DFT results

| crystal | symmetry | system | theory | remark | magnetic moment per atom [Bohr magnetons per atom] | experiment |
|---|---|---|---|---|---|---|
| VAlSe3 | R32 | - | LAK | - | 0.4 | - |
| Mg3FeSi2O8 | Pmc21 | - | PBE+U | - | 0.3 | - |
| MnRu3 | R-3m | in the MnFe3 lattice | r2SCAN | - | 1.0 | - |
| SrMnOS | R3m | at a pressure of 4 GPa | PBEsol | - | 1.2 | - |
| MnFeNi6 | P4/mmm | - | BLYP | - | 1.2 | - |
| rhombohedral chromium sesquiselenide | R-3 | - | r2SCAN | - | 1.2 | - |
| VFe8Zn3O16 | P-4m2 | - | r2SCAN | - | 1.3 | - |
| rutile vanadium(IV) oxide | - | biaxially strained by -1.2% in the (001) plane | WC | - | 0.3 | - |
| MnNiB2P2 | Pm | biaxially strained by +2.4% in the (010) plane | LDA | - | 0.2 | - |
| hexagonal pentavanadium trisilicide | - | - | LAK | doubtful | 0.2 | - |
| Mn3Ru3Sn2 | P4mm | - | PBEsol | - | 1.0 | - |
| Ti3Co3Ge2Si | P-62m | biaxially strained by -4.5% in the (0001) plane | LDA | - | 0.0 | - |
| KCuNiO2 | Cmcm | - | PBE+U | - | 0.4 | - |
| europium hexaboride (EuB6) | Pm-3m | - | r2SCAN | - | 1.0 | saturation moment per atom = 1 μB (cubic hexaboride) |
| EuAgAs | P63/mmc | - | HSE06 | - | 2.3 | saturation moment per atom = 2.25 μB (single crystal, in a saturating field, along c, 2 K, dc magnetization at 9 T) |
| WReS2Se2 | P-6m2 | - | PBE | - | 0.1 | - |
| Eu2Ni2Ga | Pbam | - | PBE+U | - | 2.8 | - |
| WVO4 | Cmmm | ↑↓↑↓ spin stacking of (001) planes | PBEsol | - | 0.0 | - |
| FeBrCl | - | 2D slab, in the CuBrCl lattice | PBEsol | - | 1.3 | - |
| Ba2FeNbO6 | P4/mmm | - | LDA | - | 0.4 | - |
| Ba2NiMoSe6 | Fm-3m | at a pressure of 3 GPa | PBE | doubtful | 0.1 | - |
| cobalt(II) tantalate (CoTa2O6) | C2/m | -2.4% (001) biaxial strain, out-of-plane dimension fixed | PBEsol | - | 0.3 | - |
| ordered Hf0.5Ti0.5Cl3 | P312 | at a pressure of 3 GPa | r2SCAN | - | 0.2 | - |
| MnCoPd3Pt3 | Pmm2 | - | PBEsol | - | 1.0 | - |
| W4Ti3 | I4mm | - | r2SCAN | - | 0.3 | - |
| SrMn2As2 | P-3m1 | ↑↓↑↓ spin stacking of (11-20) planes | r2SCAN | - | 0.0 | - |
| Dy3AlN | Pm-3m | - | MS2 | - | 2.9 | - |
| CrO | P42/mmc | - | LDA+U | - | 0.0 | - |
| ordered FeSe0.25Te0.75 | P4mm | under uniaxial strain of -1.5% in the [100] direction | LDA | - | 1.1 | - |
| BaMnWHfO6 | F-43m | - | PBE | - | 0.2 | - |
| Eu5ZrSn4O15 | R-3m | - | PBE+U | - | 1.4 | - |
| Sr2TiMnO6 | P4/mmm | at a pressure of 4 GPa | PBEsol | not the ground state | 0.3 | - |